DFT results

Calculations on SiSn [Cm] with WC (remark: doubtful: it includes the strain energy of another functional's geometry) yield an E_f of 0.13 eV per atom. With DFT (r2SCAN), we obtain for WMoS4 [P-6m2] ((0001)-plane biaxial strain: +2.4%, cell clamped out of plane) an effective mass of electrons of 0.62 m₀. With PBE+D3(BJ), we obtain for CuBiTe2 [P-4m2] a unit-cell edge length a of 4.754 Å, a density of 7.491 g/cm³ and a mean nearest-neighbor separation of 2.935 Å. Measurements on SbAs (R-3m) find a volume of 25.35 Å³/atom (diffraction). Calculations on antimony arsenide [R3m] with DFT-PBEsol yield an atomic volume of 25.0 Å3/atom. With DFT (LDA), we obtain for Hf2SnGeO8 [Cmmm] (+0.5% biaxial strain parallel to (001)) a calculated Eg (direct) of 1.843 eV. With RPBE, we obtain for Sn2ZnCd3SSe5 [P3m1] an E_f of -0.50 eV per atom. With PBE+D3(BJ), we obtain for Mo4S3Te5 [Pm] a minimum distance from Te to its nearest neighbors of 2.695 Å and a maximum distance from Te to its first-shell neighbors of 2.776 Å. Calculations on TaSbI [P3m1] (same cell size and shape as TaAsI) with rev-vdW-DF2 yield a calculated Eg of 0.00 eV. Calculations on delta-niobium mononitride with DFT-PBE (remark: doubtful) yield a DOS within ~0.2 eV of EF of 0.481 states/eV per atom. Calculations on a sheet of WSeTe with hybrid DFT (HSE06) yield an ionization energy of 5.13 eV. Calculations on Zr2NbHfSi4 [Pm] with DFT (LDA) yield an E_f of -0.89 eV per atom. Calculations on Sc3InGaN5 [R3m] with DFT-PBEsol yield an effective mass of electrons of 0.52 m₀. With PET-OMat-S (machine-learned potential), we obtain for AgIn [P-6m2] (+3% biaxial strain parallel to (0001)) a lowest zone-centre optic mode frequency (negative when imaginary) of 70.37 cm⁻¹. Calculations on SnSi5C6 [P3m1] (+0.75% biaxial strain in the (10-10) plane) with PET-MAD-S 1.6 (machine-learned potential) yield an atomic volume of 11.4 Å3/atom. Calculations on ZrNiSi4 [Amm2] (at 4 GPa) with WC yield a DOS within ~0.2 eV of EF of 0.498 states/eV per atom. With SevenNet-0 (machine-learned potential), we obtain for Li2RbBiI6 [Fm-3m] a B0 of 21 GPa. As measured, unstrained SiO2 (C2221) has a volume of 15.08 Å³/atom (diffraction). With MACE-MPA-0 (machine-learned potential), we obtain for orthorhombic tridymite (silicon dioxide) [C2221] (-0.5% axial strain in the [100] direction) an atomic volume of 15.7 Å3/atom. With WC, we obtain for Ba2Cu2CS [P-6m2] a DOS within ~0.2 eV of EF of 0.231 states/eV per atom. With DFT-PBE, we obtain for SrPbZr2O6 [Pmm2] an atomic volume of 14.7 Å3/atom. Calculations on Li2FeP2S6 [P312] with DFT-PBEsol yield a largest local magnetic moment (spin contribution) of 3.222 μB. Calculations on In4PSb3 [P3m1] with PET-OMat-S (machine-learned potential) yield an atomic volume of 34.0 Å3/atom. Calculations on Ca2SeSO6 [Pmn21] (+1.2% biaxial strain in the (001) plane) with MS2 yield a calculated Eg (direct) of 4.835 eV. Calculations on GeSi2O6 [C222] (+2% axial strain in the [001] direction) with HSE06@PBE yield a calculated Eg of 6.48 eV. With PBEsol+SOC, we obtain for Hf2Zr3Ti3Si8 [Pmm2] a DOS within ~0.4 eV of EF of 0.534 states/eV per atom. With PET-MAD-S 1.6 (machine-learned potential), we obtain for a sheet of antimony tritelluride (biaxial in-plane strain ε = -0.5%) a lowest zone-centre optic mode frequency (negative when imaginary) of 47.03 cm⁻¹. Calculations on InGa2P3 [P3m1] with DFT (LDA) yield a Hill shear modulus of 46.11 GPa, a VRH-averaged elastic modulus E of 116.4 GPa, a C11 of 148.5 GPa, a C12 of 49.09 GPa and a C13 of 42.70 GPa. With DFT-PBEsol, we obtain for Zr2NbN3 [P-3m1] (+2% biaxial strain parallel to (0001)) (remark: doubtful) an elastic strain energy of 12.56 meV per atom. With DFT-PBE, we obtain for IrCu2NiAl4 [Pmm2] a DOS within ~0.2 eV of EF of 0.312 states/eV per atom. With DFT-PBE, we obtain for In6SbAs5 [P3m1] (-2% axial strain in the [0001] direction) an atomic volume of 30.2 Å3/atom. Calculations on Hf3SiO8 [Immm] (-0.8% axial strain in the [010] direction) with SevenNet-0 (machine-learned potential) yield an atomic volume of 11.4 Å3/atom. Calculations on FeCoSi [P-3m1] (+2.4% biaxial strain in the (0001) plane) with PET-OMat-S (machine-learned potential) yield an atomic volume of 11.3 Å3/atom. Calculations on Mn3Co3Pt2 [P4mm] (+1.2% axial strain in the [110] direction) with PET-OMat-S (machine-learned potential) (remark: not the ground state) yield an elastic strain energy of 1.030 meV per atom and a uniaxial stress σ (positive in tension) of 2.109 GPa.